First-principles data

| crystal | space group | system | method | remark | mean atomic volume [Å³ per atom] | measured |
|---|---|---|---|---|---|---|
| BaSr3H4P4 | Imm2 | - | DFT-PBEsol | - | 22.2 | - |
| Zn5S2Se3 | Imm2 | - | PET-MAD-S 1.6 (machine-learned potential) | - | 21.4 | - |
| Al3Ir2Y | P6/mmm | - | DFT-r2SCAN | - | 17.0 | - |
| SrGeS2 | R-3m | - | DFT-HSE06 | - | 23.8 | - |
| Y3MoO6 | R-3 | - | DFT-r2SCAN | - | 14.1 | - |
| ZrHf2S6 | Cm | - | DFT-HSE06 | - | 22.9 | - |
| α-FeSi2 | - | - | PET-OMat-S (machine-learned potential) | - | 12.5 | volume 12.47 Å³/atom (diffraction) |
| InSe | C2/m | - | DFT (LDA) | - | 27.7 | - |
| chalcopyrite SnCdAs2 | I-42d | - | SCAN+rVV10 | - | 28.0 | - |
| rock-salt CdS | - | +2% biaxial strain in the (001) plane | PET-OMat-S (machine-learned potential) | - | 21.4 | unstrained CdS (F-43m): volume 24.81 Å³/atom (diffraction) |
| PdNiMnSe6 | P312 | - | r2SCAN+rVV10 | not the ground state | 19.7 | - |
| SnMnNa2S4 | I-4 | +3% biaxial strain in the (001) plane | r2SCAN+rVV10 | doubtful: it relaxed to a cell whose proportions differ from the given one's by over 8% | 24.3 | - |
| Y3ZnAl2 | P4/mmm | - | DFT-PBEsol | - | 22.4 | - |
| SnMnF6 | P-1 | - | DFT-r2SCAN | not the ground state | 14.5 | SnMnF6 (R-3): volume 14.93 Å³/atom (diffraction) |
| ZnFe6Si | P4/mmm | - | SOGGA11 | - | 12.1 | - |
| Li2KSb | Fm-3m | - | DFT-PBEsol | - | 22.6 | - |
| Cu2CaSi | R-3m | - | optB86b-vdW | - | 17.7 | - |
| BiMgCu | C2/m | - | DFT-PBEsol | - | 23.0 | - |
| BC8 Si | - | -2% biaxial strain in the (001) plane | DFT-PBEsol | - | 17.5 | unstrained Si (Ia-3): volume 18.26 Å³/atom (diffraction) |
| TlBaLiSb2 | I-4m2 | - | DFT-r2SCAN | - | 31.1 | - |
| InPtRhZr | I-4m2 | - | DFT (LDA) | - | 16.6 | - |
| LaNaO2 | R-3m | - | DFT-r2SCAN | - | 20.1 | - |
| Zr4Ti2O3 | C2/m | - | DFT (LDA) | - | 14.3 | - |
| Cd3ZnMg2Se3Te3 | Cm | - | DFT-PBEsol | - | 29.5 | - |
| Mo6NbTa | P4/mmm | +1% biaxial strain in the (100) plane | DFT-r2SCAN | - | 16.3 | - |
| CsKSeS | P3m1 | - | DFT-PBEsol | - | 36.1 | - |
| Co2EuP2 | I4/mmm | - | DFT-r2SCAN | doubtful: it relaxed to a cell whose proportions differ from the given one's by over 8% | 15.4 | - |
| RhIr3YCa | R3m | - | DFT-r2SCAN | - | 17.7 | - |
| Ta2ZrN | P4/nmm | - | PET-OMAD-S (machine-learned potential) | - | 15.0 | - |
| AgCoPd2As2 | P-4m2 | - | HISS | doubtful | 16.3 | - |
| anti-NiAs-type NbN | - | - | mBEEF | - | 10.5 | volume 10.55 Å³/atom (diffraction) |
| Mo2Si | P-62m | - | PET-MAD-S 1.6 (machine-learned potential) | - | 14.6 | - |